DFT-LDA gives Ni (Fm-3m) a second-order elastic constant C12 of 207.6 GPa, a second-order elastic constant C44 of 159.4 GPa, a largest local magnetic moment (spin contribution) of 0.602 μB, a Hill-averaged Poisson ratio of 0.302, a polycrystalline longitudinal elastic wave velocity v_l of 6.511 km/s and a v_t (polycrystal) of 3.465 km/s. In experiments on it, the C12 is 147.3 GPa (cubic, single crystal, 298 K), the C44 is 124.7 GPa (cubic, single crystal, 298 K), the ordered moment is 0.62 μB (for Ni, neutron scattering), the Poisson's ratio is 0.31 (fcc, 298 K), the longitudinal speed of sound is 5608 m/s (293 K, unmagnetised, soft) and the transverse speed of sound is 2.96 km/s (293 K, isotropic solid).

GGA-PBE gives β-Co a second-order elastic constant C12 of 170.1 GPa, a second-order elastic constant C44 of 142.8 GPa and a largest local magnetic moment (spin contribution) of 1.684 μB. In the lab, Co (Fm-3m) shows a C12 of 160 GPa (298 K) and a C44 of 92 GPa (298 K). In the lab, Co (cubic close-packed (fcc), nanocrystalline, Fm-3m) shows an ordered moment of 1.8 μB (film, 21.6 nm, for Co, 300 K, SQUID magnetometry).

GGA-PBE predicts that Fe (Im-3m, cubic) has a second-order elastic constant C12 of 135.7 GPa, a second-order elastic constant C44 of 79.83 GPa, a largest local magnetic moment (spin contribution) of 2.251 μB, a Hill-averaged Poisson ratio of 0.323, a polycrystalline longitudinal elastic wave velocity v_l of 5.741 km/s and a v_t (polycrystal) of 2.933 km/s. In experiments on it, the C12 is 146 GPa (single crystal, derived from measured Young's and shear moduli), the C44 is 116 GPa (α, 298 K), the ordered moment is 2.2 μB (for Fe, polarized neutron diffraction), the Poisson's ratio is 0.29 (α, 298 K), the longitudinal speed of sound is 5950 m/s (polycrystal, electrolytic) and the transverse speed of sound is 3240 m/s (293 K).